Calculated properties

Compound; Space group; Case; Theory; Remark; Result; measured
Rb2HgF5; P4/mmm; on the lattice of Cs2HgF5; DFT (r2SCAN); -; lowest optical phonon frequency at Γ (imaginary shown as negative) -38.99 cm⁻¹; -
In2Ga2S3Se; P3m1; at 1.5 GPa; HSE06+D3; without LO-TO splitting; highest phonon wavenumber at q = 0 (without LO–TO splitting) 345 cm⁻¹; -
TiNi₂Al; Fm-3m; -; rVV10; without LO-TO splitting; highest phonon wavenumber at q = 0 (without LO–TO splitting) 312 cm⁻¹; -
PdCu₇; Fm-3m; -; MACE-MPA-0 (machine-learned potential); without LO-TO splitting; highest phonon wavenumber at q = 0 (without LO–TO splitting) 250 cm⁻¹; -
K₂Na₂ThS₄; C2/m; -; DFT (r2SCAN); -; "lowest optical phonon frequency at Γ (imaginary shown as negative) 83.50 cm⁻¹; orientationally averaged electronic relative permittivity ε_r,∞ 3.463; directionally averaged long-wavelength refractive index 1.861"; -
ordered Cd₀.₇₅Hg₀.₂₅S; Cmmm; -; DFT (r2SCAN); -; formation energy from the elements -0.57 eV/atom; -
Ti₂MnB₆; R-3m; -; DFT (LDA); doubtful: it includes the strain energy of another functional's geometry; formation energy from the elements -0.77 eV/atom; -
Hf2GeS4Se2; Cm; -1.5% uniaxial strain along [010], other dimensions held; vdW-DF; -; "total energy per atom referenced to zero strain 2.124 meV per atom; σ_uniaxial (tensile > 0) -1.809 GPa"; -
KZrSbO₅; C2/c; on the lattice of KZrPO5; DFT (PBEsol); -; "lowest optical phonon frequency at Γ (imaginary shown as negative) -83.59 cm⁻¹; orientationally averaged electronic relative permittivity ε_r,∞ 4.139; directionally averaged long-wavelength refractive index 2.034"; -
Ba3SrNb2O9; P-3m1; +2% uniaxial strain along [11-20]; DFT (LDA); -; calculated band gap 2.85 eV; -
IrRhHgGa; F-43m; -; DFT (PBEsol); -; bulk modulus 209 GPa; -
zincblende BN; -; +2.4% biaxial strain in the (110) plane, other dimensions held; TASK; -; calculated smallest valence-to-conduction band gap at the same k-point 9.691 eV; BN (hexagonal (layered), P63/mmc): smallest direct gap 6.42 eV (film, 300 K, photocurrent excitation spectroscopy)
RaS₂; C2/c; +1.6% biaxial strain in the (001) plane; TASK; -; calculated band gap 2.61 eV; -
InGa6N7; R3m; -; optPBE-vdW; doubtful: it includes the strain energy of another functional's geometry; formation energy from the elements -0.42 eV/atom; -
alpha-NiS; P6₃/mmc; -; DFT (r2SCAN); doubtful; avg. Fermi velocity v_F 3.399 10⁵ m/s; -
Hf₃NbCN₃; P3m1; on the lattice of Hf3ZrCN3; v2-sregTM; -; DOS near E_F (about ±0.2 eV) 0.237 states/eV per atom; -